Calculated properties

rubidium gallium copper arsenide RbGaCuAs2 (space group P-4m2), at 4 GPa by PET-MAD-S 1.6 (machine-learned potential) => volume 24.1 Å³ per atom
ZrO2 (space group P42/nmc) by DFT (PBE) => volume 11.5 Å³ per atom [experiment: volume = 11.13 Å³/atom (diffraction)]
MoSeTe (space group P63mc) by DFT-LDA => volume 21.6 Å³ per atom
Ga2AlP2As (space group P3m1) by GFN1-xTB (tight binding) => volume 22.3 Å³ per atom
ordered BaZr0.5Ti0.5O3 (space group P4/mmm) by SevenNet-0 (machine-learned potential) => volume 14.3 Å³ per atom
cobalt nickel silicide Co2NiSi6 (space group Cmmm) by DFT (PBE) => volume 13.0 Å³ per atom
gallium indium nitride Ga2InN3 (space group P-3m1) by DFT (r2SCAN) => volume 10.4 Å³ per atom
AlB3N3P (space group P3m1) by PBE+D3(BJ) => volume 10.6 Å³ per atom
Rb4GaTaF12 (space group P-3m1) by PET-MAD-S 1.6 (machine-learned potential) => volume 17.0 Å³ per atom
Y-Pd-In-Sn compound Y2PdInSn4 (space group P4/mmm), uniaxially strained by +1.5% along [110] by PET-OMat-S (machine-learned potential) => volume 24.2 Å³ per atom
ordered Si0.25Sn0.25Ge0.5O2 (space group P2/m) by SevenNet-0 (machine-learned potential) => volume 10.0 Å³ per atom
ordered Sn0.25Ge0.75 (space group P3m1) by SevenNet-l3i5 (machine-learned potential) => volume 26.6 Å³ per atom